InGaPSb [R3m] by HSE06 => density of states within about 0.2 eV of the Fermi level 0.059 states/eV per atom
In₃SeS [#10] by PBEsol => density of states within about 0.2 eV of the Fermi level 0.249 states/eV per atom
SnGe₃C₂ [#156], +1.6% biaxial strain in (0001), no Poisson relaxation by PBEsol+D3 => density of states within about 0.2 eV of the Fermi level 0.109 states/eV per atom
SrAgO₂ [#123], +0.8% uniaxial strain parallel to [001] by HISS => density of states within about 0.2 eV of the Fermi level 0.121 states/eV per atom, energy relative to the unstrained cell 0.398 meV/atom, uniaxial stress, positive in tension 1.155 GPa
La₂GaSi₂ [#127], using the Y₂GaSi₂ cell parameters by HISS => density of states within about 0.2 eV of the Fermi level 0.315 states/eV per atom
Cu3Au-type MnNi₃, -1% uniaxial strain parallel to [001] by r²SCAN+rVV10 => density of states within about 0.2 eV of the Fermi level 0.483 states/eV per atom, mean Fermi velocity 4.670 10⁵ m/s, spin polarisation near the Fermi level -25.18 %, largest spin moment on one atom 3.594 μB, energy relative to the unstrained cell 0.658 meV/atom, uniaxial stress, positive in tension -1.666 GPa [experiment: unstrained MnNi3 (Pm-3m): ordered moment = 3.5 μB (for Mn, neutron diffraction)]
Cu₂Co [#164] by PBEsol+SOC => density of states within about 0.2 eV of the Fermi level 1.050 states/eV per atom, largest spin moment on one atom 1.439 μB, largest orbital moment on one atom, in size 0.101 μB
ZrCuSn [#186], +1.5% isotropic strain within the (0001) plane by PBEsol (remark: doubtful) => density of states within about 0.2 eV of the Fermi level 0.351 states/eV per atom